Calculated properties

* iron diantimonide (Pnnm): PBE net spin moment 0.3 μB per atom
* Hf3Cr2In3 (P63/mcm): PBE largest local magnetic moment (spin contribution) 2.860 μ_B
* full-Heusler LiPd2Ge: PET-MAD-S 1.6 (machine-learned potential) volume per atom 14 Å³ per atom
* CdHgSTe (P2), +3% biaxial strain in the (100) plane: PBE volume per atom 29 Å³ per atom
* In2AlP3 (P3m1): HSE06 computed bandgap 2.1 eV
* SrAl2HfO6 (I-42m): r²SCAN+rVV10 (remark: doubtful: it includes the strain energy of another functional's geometry) formation energy -3.4 eV/atom
* Cl6 Cu1 Dy1 Tl2 (Fm-3m): HSE06 largest local magnetic moment (spin contribution) 4.904 μ_B
* Sn3Cd3SeS2Te3 (Cm): rVV10 avg. NN distance at the Cd site (6 neighbors) 2.978 Å
* ordered Ge0.5Si0.5O2 (P21), under uniaxial strain of +0.8% in the [001] direction: PBEsol m_e* 0.56 m₀
* Ag1 Mo1 (R-3m): EAM (force field) volume per atom 17 Å³ per atom
* Mo1 Ta1 W6 (R-3m): PET-OMat-S (machine-learned potential) formation energy -0.1 eV/atom
* TaO2F (P4/mmm), -3.6% uniaxial strain along [001]: PBE unit cell dimension a 3.893 Å, lattice constant c 3.961 Å, mass density 6.416 g/cm^3, mean nearest-neighbour distance 1.955 Å, shortest center-to-vertex distance in the F coordination polyhedron 1.980 Å, maximum distance from F to its first-shell neighbors 1.980 Å
* La1 Na1 O12 Sr2 Ti4 (P-42m), biaxially strained by -1.6% in the (001) plane: HSE03 computed minimum direct energy gap 3.110 eV
* Ba1 O6 Pb1 Zr2 (Amm2): MACE-MPA-0 (machine-learned potential) (remark: without LO-TO splitting) top zone-centre optical mode 701 cm-1
* zinc blende gallium(III) phosphide: PET-OMat-S (machine-learned potential) H_V (empirical estimate) 7.513 GPa, longitudinal sound speed in the polycrystalline material 5.941 km/s, aggregate shear-wave velocity V_S 3.524 km/s, Debye temperature derived from elastic moduli 422.1 K; vs lab value: Knoop hardness = 8.34 GPa, longitudinal speed of sound = 6.32 km/s (298 K), transverse speed of sound = 3.75 km/s, Debye temperature = 456 K (zincblende)
* simple cubic antimony, at 8 gigapascals: LDA volume per atom 26 Å³ per atom; vs lab value: Sb (Pm-3m) at ambient pressure: volume = 31.55 Å³/atom (diffraction)
* ordered In0.25Ga0.75Te0.5Se0.5 (P3m1), biaxially strained by +1% in the (0001) plane: HSE06@PBE computed bandgap 0.5 eV
* Ca2 Ir1 Ni1 O6 (P21/c): PBE+U volume per atom 12 Å³ per atom
* Ge1 Si5 (Imm2), +3.6% shear, axes [100] and [001]: GW (G0W0 from PBEsol) computed minimum direct energy gap 1.525 eV
* Ge3Si3N8 (R3): PBE+D3 m_e* 0.34 m₀
* AuAlSe2, sheet: LDA (remark: without LO-TO splitting) top zone-centre optical mode 402 cm-1
* Lu1 Pb2 (I4/mmm): PBE ρ_0 × λ (∥ c) 10.70 10⁻¹⁶ Ω m²
* Ga5 In5 La2 Ni1 (I-4m2), biaxially strained by +1.6% in the (001) plane: PBE density of states N(E) averaged over approximately E_F ± 0.4 eV 0.384 states/eV per atom, strain-induced change in total energy 3.708 meV atom⁻¹, direction-averaged in-plane stress σ_ip (positive for tension) 1.465 GPa
* 4H-gold: PBEsol volume per atom 17 Å³ per atom; vs lab value: Au (Fm-3m): volume = 16.88 Å³/atom (293 K, diffraction)